With DFT-LDA, we obtain for AlB3N3As (space group Imm2) a harmonic average of the effective mass of holes over crystal directions of 0.529 m_e.

With SevenNet-0 (machine-learned potential), we obtain for hexagonal diamond Si (+2.4% isotropic strain within the (0001) plane) an atomic volume of 21.2 Å³/atom. As measured, unstrained Si (Fd-3m) has a volume of 20.02 Å³/atom (300 K, diffraction).

With WC, we obtain for orthorhombic O4 Si1 Ti1 (space group Cmmm) an E_f of -2.85 eV/atom.

Calculations on orthorhombic Cd1 S1 Se4 (space group Pmn21) (+1.6% [100] uniaxial strain) with r2SCAN+D3(BJ) yield an atomic volume of 32.0 Å³/atom.

With PBE+rVV10L, we obtain for tetragonal Ca2 O6 Ru1 Ti1 (space group I4/m) an E_f of -2.55 eV/atom.

Calculations on orthorhombic Nb1 O4 V1 (space group Cmmm) (-1% isotropic strain within the (010) plane) with GGA-PBE yield a net magnetization of 0.29 μB/atom.

Calculations on HfZrCN (space group R3m) (-2.25% biaxial strain in the (0001) plane) with GGA-PBEsol yield a cell parameter a of 3.169 Å, a c-axis length of 16.13 Å, a ρ_calc of 10.50 g/cm³, an average distance from each atom to its closest neighbor of 2.258 Å, a shortest Zr–X distance (X in the first shell) of 2.274 Å and a maximum first-shell bond length around zirconium of 2.296 Å.

Calculations on SiO2 (space group Fddd) with GGA-PBEsol yield a maximum first-shell bond length around oxygen of 1.627 Å.